Simulation summary

1. Pb3HgSe2Te2 (space group R-3m): PET-OMAD-S (machine-learned potential) (remark: without LO-TO splitting) highest Γ-point phonon frequency 132 cm⁻¹
2. beta-cuprous aluminate: DFT (PBEsol) (remark: without LO-TO splitting) highest Γ-point phonon frequency 798 cm⁻¹ [observed: CuAlO2 (delafossite, R-3m): highest zone-centre phonon = 767 cm⁻¹ (powder, Raman spectroscopy)]
3. rhombohedral Hg7Se6Te (space group #160), under an applied pressure of 0.5 GPa: Stillinger-Weber (force field) (remark: without LO-TO splitting) highest Γ-point phonon frequency 216 cm⁻¹
4. FrRbAg2Te2 (space group P-3m1), on the lattice of FrKAg2Te2: PET-MAD-S 1.6 (machine-learned potential) (remark: without LO-TO splitting) highest Γ-point phonon frequency 130 cm⁻¹